First-principles data

ZrSnO4 (Cmmm), at 4 GPa / DFT (LDA) / cell volume per atom: 11.9 Å3/atom
tetragonal perovskite SrNbO$_{3}$ (#140) / MACE-MPA-0 (machine-learned potential) / cell volume per atom: 13.4 Å3/atom; vs observed: SrNbO3 (Pnma): volume = 13.07 Å³/atom (diffraction)
ScGa2Al2N5 (R3m), -1% biaxial strain in the (0001) plane / DFT (r2SCAN) / cell volume per atom: 11.4 Å3/atom
MoPd$_{3}$ (#139) / DFT-PBEsol / cell volume per atom: 14.5 Å3/atom
SnSi$_{3}$ (#8) / DFT-PBEsol / cell volume per atom: 23.2 Å3/atom
In$_{5}$GaAs$_{2}$Sb$_{4}$ (#8) / r2SCAN+D3(BJ) / cell volume per atom: 31.3 Å3/atom
CaLuSe2 (R-3m) / DFT-PBEsol / cell volume per atom: 22.9 Å3/atom
CdB$_{2}$O$_{4}$ (#66), uniaxial strain ε = +1.6% along [100] / DFT (r2SCAN) / cell volume per atom: 9.5 Å3/atom
Cu$_{3}$Ga (#225) / PET-OMat-S (machine-learned potential) / cell volume per atom: 12.6 Å3/atom
MnNi2O6 (P-31m) / rVV10 / cell volume per atom: 10.2 Å3/atom
AgNi$_{2}$VS$_{4}$ (#111), uniaxial strain ε = +1.2% along [110] / MACE-MPA-0 (machine-learned potential) / cell volume per atom: 21.1 Å3/atom
Ba$_{2}$Sc$_{2}$Ag$_{2}$SeS$_{5}$ (#8) / DFT-PBEsol / cell volume per atom: 22.6 Å3/atom